{"compound": "Ca3Ga2N4", "space_group": "C2/c", "method": "hybrid DFT (HSE06)", "V/N [Å³/atom]": 13.7}
{"compound": "Y2CuTiO6", "space_group": "P2_1/c", "method": "r2SCAN+U", "net magnetization [μB per atom]": 0.00}
{"compound": "Er2NiSb2", "space_group": "P-4m2", "method": "DFT (r2SCAN)", "remark": "4f moments left out", "net magnetization [μB per atom]": 0.00}
{"compound": "iron(III) titanate (Fe2TiO5)", "space_group": "Cc", "system": "transition: Néel", "method": "r2SCAN+U fit to orders", "mean-field Néel temperature T_N from energy mapping [K]": 575, "paramagnetic Curie temperature θ_p by total-energy mapping of magnetic orders [K]": -614, "spin-wave bandwidth (total-energy mapping method) [meV]": 63, "magnon velocity from energy mapping [km s⁻¹]": 21.6}
{"compound": "rubidium ferrite (RbFeO2)", "space_group": "R-3c", "method": "r2SCAN+U", "V/N [Å³/atom]": 17.1, "measured": "RbFeO2 (Pbca): volume = 16.86 Å³/atom (298 K, diffraction)"}
{"compound": "CaSnSe2", "space_group": "R-3m", "method": "hybrid DFT (HSE06)", "computed direct band gap [eV]": 1.44}
{"compound": "(C4H8O4)Cl2", "space_group": "P-1", "method": "r2SCAN+D4", "D_calc [g/cm3]": 1.65, "energy relative to competing phases [meV atom⁻¹]": 105}
{"compound": "NaNiAsO4", "space_group": "R-3", "method": "DFT (r2SCAN)", "D_calc [g/cm3]": 3.94, "energy relative to competing phases [meV atom⁻¹]": -10, "cohesive energy (E_coh) [eV atom⁻¹]": 4.40}
{"compound": "cinnabar-type mercury(II) selenide", "space_group": "P3_121", "method": "DFT (r2SCAN)", "formation enthalpy [eV atom⁻¹]": -0.26, "measured": "HgSe (sphalerite, F-43m): formation enthalpy = -59.413 kJ/mol, or -0.30789 eV/atom (298 K)"}
{"compound": "Pb3EuCl8", "space_group": "R-3m", "method": "r2SCAN+rVV10", "mean discharge potential against lithium with a lower cut-off of 1.5 V [V]": 2.06, "Li storage capacity down to 1.5 V [mAh/g]": 152, "ΔV/V (Li half-cell, discharged to 1.5 V) [%]": 0.0}
{"compound": "PbSnO2", "space_group": "Pmma", "system": "gap: HSE06, wavelength: 808, thickness: 500", "method": "an independent-particle absorption spectrum (r2SCAN+rVV10, shifted to HSE06's gap)", "computed absorption onset relative to the band gap [eV]": 0.11, "refractive index at a wavelength of 808 nm": 2.63, "birefringence at 808 nm": 0.176}
{"compound": "Sc6NiTe2", "space_group": "P-62m", "method": "DFT (r2SCAN)", "bulk modulus B [GPa]": 78}
{"compound": "YbAu2Si2", "space_group": "I4/mmm", "method": "DFT (r2SCAN)", "V/N [Å³/atom]": 18.5}
{"compound": "BaTaPN4", "space_group": "I-4", "method": "hybrid DFT (HSE06)", "computed energy gap [eV]": 3.86}
{"compound": "MnFeO2(OH)2", "space_group": "P2_1", "method": "r2SCAN+U", "D_calc [g/cm3]": 4.37, "energy relative to competing phases [meV atom⁻¹]": 13}
{"compound": "BaReO3", "space_group": "Pm-3m", "method": "DFT (r2SCAN)", "V/N [Å³/atom]": 13.2}